Calculated properties

Calculations on monoclinic sodium carbonate (-1.2% biaxial strain in the (001) plane) with DFT-LDA yield a total energy per atom referenced to zero strain of 1.344 meV per atom and a mean in-plane stress σ∥ (positive = tensile) of -1.708 GPa.

Calculations on a sheet of SnGeSeTe (+0.8% uniaxial strain along a shortest lattice vector) with DFT-LDA yield a total energy per atom referenced to zero strain of 0.267 meV per atom and a uniaxial membrane stress (negative in compression) of 0.477 N/m.

Calculations on NbLiSO in #25 (-0.8% uniaxial strain along [100]) with DFT (PBEsol) yield a density of states within about 0.2 eV of the Fermi energy of 0.308 states/eV per atom and a mean carrier speed at the Fermi energy of 2.895 10⁵ m/s.

Calculations on W3AlC2 in P63/mmc (+2.25% shear strain between [11-20] and [0001]) with DFT (PBEsol) yield a density of states within about 0.4 eV of the Fermi energy of 0.648 states/eV per atom, a total energy per atom referenced to zero strain of 2.032 meV per atom and a shear stress of 2.344 GPa.

Calculations on Hf4CP3 in #47 with MACE-MPA-0 (machine-learned potential) yield an atomic volume of 16.4 Å³/atom.

With PET-OMAD-S (machine-learned potential), we obtain for Al2BiLaO6 in #132 (at 16 GPa) an atomic volume of 10.0 Å³/atom.

Calculations on cupric oxide in #131 (+1.5% shear strain between [110] and [001]) with WC yield a density of states within about 0.2 eV of the Fermi energy of 0.559 states/eV per atom, a mean carrier speed at the Fermi energy of 2.965 10⁵ m/s, a total energy per atom referenced to zero strain of 0.055 meV per atom and a shear stress of 0.118 GPa.

Calculations on ZnMg2O3 in #139 (+1.5% biaxial strain in the (001) plane, other dimensions held) with DFT (PBEsol) yield a frequency of the lowest Γ-point optical mode (negative values denote imaginary frequencies) of 153.0 1/cm, an orientationally averaged electronic relative permittivity εr,∞ of 3.903, a long-wavelength refractive index n∞ averaged over polarisation directions of 1.976 and a birefringence (ne − no) of -0.035.

Calculations on KLaSi4 in Pmmm (+3% biaxial strain in the (100) plane) with DFT (PBE) (remark: doubtful) yield a total energy per atom referenced to zero strain of 9.311 meV per atom.

Measurements on LiGaSe2 (I-42d) find a band gap of 3.3 eV (powder, diffuse reflectance). Calculations on lithium gallium selenide in #122 with r2SCAN meta-GGA yield a computed minimum vertical band gap of 2.741 eV.

With GW (G0W0@LDA), we obtain for Al3P2As in #156 (-1.6% biaxial strain in the (0001) plane) a computed minimum vertical band gap of 3.005 eV.

Experimentally, Cs2AgInBr6 (cubic double perovskite, Fm-3m) at ambient pressure has a = 11 Å (powder, XRD). Calculations on double perovskite cesium silver indium bromide in #225 (at 4.5 GPa) with DFT (PBEsol) yield a lattice parameter along the a axis of 10.51 angstrom, a calculated density of 5.542 g/cc, an average nearest-neighbor distance of 2.838 angstrom, a minimum distance from Cs to its nearest neighbors of 3.715 angstrom, a maximum distance from Cs to its first-shell neighbors of 3.715 angstrom and a volumetric change of -10.79 %.